Calculated properties

In experiments on PbFe0.5Nb0.5O3 (alloy, rhombohedral perovskite, R3), the ordered moment is 2.55 μB (polycrystal, for Fe, 4.2 K, neutron diffraction). DFT (LDA) predicts that Pb2FeNbO6 (P4/mmm) has a D(E) averaged from about 0.2 eV below to about 0.2 eV above EF of 0.284 states/eV per atom, a spin polarization near the Fermi level of -44.25 % and a largest single-site spin moment (m_max) of 3.150 μB.
In the lab, unstrained CuAlS2 (I-42d) shows a band gap of 3.49 eV (300 K, optical). GLLB-SC gives chalcopyrite CuAlS₂ (I-42d) (+2% uniaxial strain along [100]) a computed E_gap of 3.62 eV.
DFT-r2SCAN predicts that orthorhombic TiNb₃O₈ (Immm) has a distance from Nb to its farthest first-shell neighbor of 2.171 Å.
DFT-PBEsol gives ZrTa6C7 (R-3m) (+0.75% biaxial strain in the (0001) plane) a length of lattice vector a of 3.183 Å, a cell parameter along the c axis of 53.93 Å, a calculated density of 13.27 g/cm³, a mean distance to the closest neighbouring atom of 2.234 Å, a minimum distance from C to its nearest neighbors of 2.223 Å and a distance from C to its farthest first-shell neighbor of 2.308 Å.